At the BEEF-vdW level, rhombohedral Sn2Co3Nb2 in R3m shows a magnetization M of 0.30 μB per atom. At the SCAN level, Ba2MnO3 in P-3m1 (at 4 GPa) shows a magnetization M of 0.83 μB per atom. At the DFT-PBEsol level, Fe2CoAlC in P4/mmm shows a magnetization M of 0.37 μB per atom. At the TPSS level, tetragonal VYNO in P4/mmm shows a magnetization M of 0.00 μB per atom. According to DFT-HSE06, Hf3Zr2MnGaSb2 in Amm2 (spins ferromagnetic) has a magnetization M of 0.41 μB per atom. According to HSE12s, rhombohedral NiScO3 in R3c has a magnetization M of 0.20 μB per atom. According to DFT-PBEsol, tetragonal Cu3Ti2 in P4/nmm (+3.38% shear, axes [100] and [001]) has a magnetization M of 0.06 μB per atom. According to DFT-PBEsol, tetragonal Ni2PdCu3Fe6 in P4/mmm (-0.75% biaxial strain parallel to (001)) has a magnetization M of 1.45 μB per atom. According to TM, V4O9 in Pnma (+1.5% uniaxial strain along [010]) has a magnetization M of 0.15 μB per atom. According to HISS, orthorhombic PdFe5Pt2 in Imm2 has a magnetization M of 2.08 μB per atom. At the LAK level, Ta2Nb2CrN5 in P-6m2 shows a magnetization M of 0.12 μB per atom. According to rSCAN, tetragonal PtCoY2 in P4/mmm (in the Y2CoNi lattice) has a magnetization M of 0.18 μB per atom. At the TM level, Zr2Fe2In in P4/mbm shows a magnetization M of 0.58 μB per atom. According to PBEsol+SOC, tetragonal Gd2Ba3Se6 in I4/mmm (in the Ba3Lu2Se6 lattice) has a magnetization M of 1.26 μB per atom. At the vdW-DF2 level, tetragonal GaZnCo2Pt2Hf2 in P-4m2 (at p = 6 GPa) shows a magnetization M of 0.00 μB per atom. According to vdW-DF, trigonal InSnAu2Co in P3m1 has a magnetization M of 0.18 μB per atom. At the DFT-PBEsol level, TiCo8 in I4/mmm (-1.6% uniaxial strain along [001]) shows a magnetization M of 1.15 μB per atom. According to optB88-vdW, hexagonal Sn3Rh2RuU3 in P-6 (+1% biaxial strain parallel to (0001)) has a magnetization M of 0.62 μB per atom. According to HSE06+D3(BJ), triclinic C10H8Cl2CuI2N2 in P-1 (uniaxial strain ∥ [100]: +1.5%) has a magnetization M of 0.04 μB per atom. According to HLE16, ZnNi2Br6 in P-31m has a magnetization M of 0.44 μB per atom. According to PBEsol+SOC, tetragonal GaFeMn2 in P4/mmm has a magnetization M of 1.40 μB per atom. In experiments on GaFeMn2 (tetragonal Heusler (D0_22-type), I4/mmm), the saturation moment per atom is 0.1775 μB (5 K, magnetometry). At the DFT-PBEsol level, tetragonal RuMnGdSi2 in I-4m2 (in the GdMnRuGe2 lattice) shows a magnetization M of 0.87 μB per atom. According to vdW-DF-cx, SrLaFeSnO6 in Pc (remark: not the ground state) has a magnetization M of 0.50 μB per atom. At the r2SCAN-L level, tetragonal FeLa2O4 in I4/mmm shows a magnetization M of 0.39 μB per atom.